According to MACE-MPA-0 (machine-learned potential), PtAgSr6 (space group #148) has an atomic volume of 44.9 Å3/atom.
At the DFT-PBEsol level, chalcopyrite AlAgSe2 (space group #122) shows an atomic volume of 24.1 Å3/atom. Experimentally, AlAgSe2 (I-42d) has a volume of 23.83 Å³/atom (diffraction).
At the DFT-r2SCAN level, Co4Ga3Ge (space group P4/mmm) (remark: doubtful) shows an atomic volume of 11.7 Å3/atom.
At the DFT-HSE06 level, GeSiN2O (space group Cc) shows an atomic volume of 12.8 Å3/atom.
According to DFT-PBEsol, Fe3B4 (space group #71) has an atomic volume of 7.5 Å3/atom.
At the DFT-PBEsol level, Co5Ta (space group #65) shows an atomic volume of 11.3 Å3/atom.
At the r2SCAN+rVV10 level, In2ZnSe4 (space group #156) shows an atomic volume of 26.1 Å3/atom. Measurements on In2ZnSe4 (I-4) find a volume of 26.60 Å³/atom (diffraction).
According to DFT-r2SCAN, Cu8Ag (space group #148) has an atomic volume of 12.1 Å3/atom.
At the PET-OMat-S (machine-learned potential) level, Pd5Rh (space group #65) shows an atomic volume of 15.1 Å3/atom.
At the DFT-HSE06 level, Hf2Zr2Zn2In5 (space group Pm) shows an atomic volume of 20.7 Å3/atom.
According to DFT-PBEsol, powellite (MoCaO4) has an atomic volume of 12.7 Å3/atom. In experiments on it, the volume is 12.99 Å³/atom (298 K, diffraction).
According to DFT-PBEsol, ordered Rb0.5Na0.5HgBr3 (space group #148) has an atomic volume of 36.3 Å3/atom.
At the HISS level, Ga2Cu4AuAgTe8 (space group #44) shows an atomic volume of 27.3 Å3/atom.
At the SevenNet-0 (machine-learned potential) level, CrNbTaBa3O9 (space group #156) shows an atomic volume of 14.3 Å3/atom.
According to r2SCAN+SOC, ordered In0.5Al0.5P0.5Sb0.5 (space group #11) has an atomic volume of 23.1 Å3/atom.
According to DFT-HSE06, ordered Cs0.75Rb0.25PbBr3 (space group #229) has an atomic volume of 42.3 Å3/atom.